DFT results

crystal, space group, case, theory, result, lab value
hexagonal Ti3Sc2B10, P6/mmm, -, r²SCAN, shear modulus 243 GPa; Young's modulus 540 GPa, -
monoclinic HgMgAs8, P2_1, -, r²SCAN, volume 24.4 Å³/atom, -
orthorhombic WO2, P2_12_12_1, -, r²SCAN+U, volume 10.9 Å³/atom, WO2 (P21/c): volume 11.09 Å³/atom (diffraction)
tetragonal WTa8, I4/mmm, -, r²SCAN, volume 17.8 Å³/atom, -
monoclinic SnZrO4, Pc, -, r²SCAN, formation energy -2.76 eV/atom, -
monoclinic Al2InSb3, Cc, -, r²SCAN's bands fitted to HSE06's (with spin-orbit coupling), "band gap of the bands used, in HSE06 with spin-orbit coupling 1.39 eV", -
hexagonal Ti3CoI2, P6_3mc, -, r²SCAN, density 5.31 g/cm³; energy above competing phases 276 meV/atom; cohesive energy 3.87 eV/atom; states at Fermi level 0.14 per eV per atom, -
cubic InCaSe2, Fd-3m, -, r²SCAN+rVV10, bulk modulus 53 GPa, -
rhombohedral Bi2BaLi2Na2, R-3m, -, HSE06+D3, formation energy -0.77 eV/atom, -
BaAgCuSiTe4, Cc, -, r²SCAN, magnetic moment 0.00 μB/atom, -
ScHf2Ta3C6, C2/m, (131) surface, r²SCAN, surface energy 1.69 J/m2, -
tetragonal Al2MgSe4, I-42m, -, DD-r²SCANH with spin-orbit coupling, excess of the least direct gap over the band gap by DD-r2SCANH 0.00 eV, -